HSE03 gives dysprosium niobate (DyNbO4) (space group P2/c, no. 13) a largest single-site spin moment (m_max) of 4.912 μ_B.
r2SCAN predicts that potassium chromium trifluoride (KCrF3) (space group C2/m, no. 12) has a largest single-site spin moment (m_max) of 3.731 μ_B. When it is measured, the ordered moment is 3.34 μB (monoclinic perovskite (I112/m), for Cr, 10 K, neutron powder diffraction).
LDA gives v_{Si}⁰ (site 1 of 5) in Sn4Ge3Si5 (space group Cm, no. 8) (36-atom cell) a largest single-site spin moment (m_max) of 0.000 μ_B.
PBEsol gives the (001) surface of NiWO4 (space group P2/c) (9.8 Å film) (remark: not the ground state) a largest single-site spin moment (m_max) of 1.482 μ_B.
r2SCAN predicts that LaGd3O6 (space group Pm, no. 6) has a largest single-site spin moment (m_max) of 6.848 μ_B.
PBE0 predicts that v_{Ge}⁰ in SiGe (space group R-3m, no. 166) (64-atom cell) has a largest single-site spin moment (m_max) of 0.194 μ_B.
PBE gives the (100) surface of TiVO4 (space group Cmmm) (6.5 Å film) a largest single-site spin moment (m_max) of 0.959 μ_B.
LDA predicts that copper metasilicate (CuSiO3) (space group Pmma, no. 51) (remark: not the ground state) has a largest single-site spin moment (m_max) of 0.615 μ_B.
LAK predicts that nickel oxide (NiO) (space group R-3m, no. 166) has a largest single-site spin moment (m_max) of 1.583 μ_B. As measured, NiO (R-3m) has an ordered moment of 1.8 μB (NaCl type, rhombohedrally distorted, for Ni).
PBE gives Gadox (gadolinium oxysulfide) a largest single-site spin moment (m_max) of 6.772 μ_B. Measurements on it find an ordered moment of 6.78 μB (powder, for Gd, 1.8 K, magnetisation plateau above 12 T).
LDA predicts that GeCrTe3 (space group R-3) has a largest single-site spin moment (m_max) of 3.409 μ_B. Measurements on it find an ordered moment of 3 μB (layered van der Waals crystal, ferromagnetic, single crystal, for Cr, 10 K, magnetization).
HSEsol predicts that H4MnO2Cl2 (space group C2/m, no. 12) (remark: not the ground state) has a largest single-site spin moment (m_max) of 4.585 μ_B.
HSE06 predicts that MoVS4 (space group P-6m2, no. 187) has a largest single-site spin moment (m_max) of 0.987 μ_B.
r2SCAN gives BaSrZrRuO6 (space group Cm, no. 8) a largest single-site spin moment (m_max) of 1.504 μ_B.
vdW-DF-C09 predicts that BaFe2P2O8 (space group P-1, no. 2) has a largest single-site spin moment (m_max) of 3.554 μ_B. Experiment gives BaFe2P2O8 (R-3) an ordered moment of 5 μB (for Fe, powder neutron diffraction).
rev-vdW-DF2 gives a sheet of CrAlO2Cl2 (space group Pmm2) (1 layer) a largest single-site spin moment (m_max) of 2.808 μ_B.
PBEsol gives Bi substituting for Ta in TiTaO4 (space group Cmmm) (under -1% of biaxial strain in the (100) plane ({110} on the underlying tetragonal axes), 1 in 4) a largest single-site spin moment (m_max) of 0.125 μ_B.
HSE06 gives HfVS4 (space group C2/m, no. 12) a largest single-site spin moment (m_max) of 1.004 μ_B.
PBE predicts that Ni12Ge2AlSi (space group I4/mmm) has a largest single-site spin moment (m_max) of 0.060 μ_B and a ΔH_mix relative to Ni6GeSi (P4/mmm) and Ni6GeAl (P4/mmm) of 1.629 meV/atom.
LAK gives iron(III) tantalate (FeTaO4) (space group C2/m, no. 12) a largest single-site spin moment (m_max) of 4.175 μ_B. Measurements on FeTaO4 (P42/mnm) find an ordered moment of 2.96 μB (for Fe, 77 K).
PBE predicts that a (100)-oriented GdRuPdSi2 surface (space group I-4m2, no. 119) (4.1 Å film) has a largest single-site spin moment (m_max) of 6.869 μ_B.
HSE06 predicts that hexagonal barium cobaltite has a largest single-site spin moment (m_max) of 0.925 μ_B. Measurements on it find an ordered moment of 0.53 μB (hexagonal, chains of face-sharing CoO6 octahedra, for Co, neutron powder diffraction).
PBE predicts that a (0001)-oriented ilmenite-type nickel titanate surface (4.6 Å film) has a largest single-site spin moment (m_max) of 1.534 μ_B.
revPBE gives Cs2MnF6 (space group Fm-3m) a largest single-site spin moment (m_max) of 2.700 μ_B.
PBEsol predicts that C_{N} in α-LiH2N (space group I-4, no. 82) (25% C) (remark: doubtful: two programs disagree under PBEsol) has a largest single-site spin moment (m_max) of 0.395 μ_B.
PBEsol gives Ca_{Na} in sodium lanthanum titanate (NaLaTi2O6) (space group I-42m, no. 121) (1 in 4) (remark: doubtful) a largest single-site spin moment (m_max) of 0.038 μ_B.
RPBE+D3 gives Se_{I} in Na3Cl2I (space group P-3m1, no. 164) (1 in 4) a largest single-site spin moment (m_max) of 0.444 μ_B.
r2SCAN gives O3-type sodium chromium disulfide a largest single-site spin moment (m_max) of 3.070 μ_B. Experiment gives NaCrS2 (R-3m) an ordered moment of 2.48 μB (for Cr, powder neutron diffraction).
PBEsol gives a (11-20) slab of iron palladium (FePd) (space group R-3m, no. 166) (8.0 Å film) (remark: doubtful: differences from other cells or methods may come from unequal k-meshes, smearings or other settings) a largest single-site spin moment (m_max) of 3.019 μ_B.
LDA gives WVS2Se2 (space group P-6m2, no. 187) a largest single-site spin moment (m_max) of 0.002 μ_B and a spin polarisation near the Fermi level of -13.60 %.
PBEsol gives N_{O} in CeRuPO (space group P4/nmm, no. 129) (25% N) a largest single-site spin moment (m_max) of 0.298 μ_B, a density of electronic states g(E) within roughly 0.4 eV on either side of the Fermi level of 1.053 states/eV per atom and a spin polarisation near the Fermi level of 25.27 %.
r2SCAN gives manganese silicon nitride (MnSiN2) (space group Pna2_1, no. 33) a largest single-site spin moment (m_max) of 3.865 μ_B.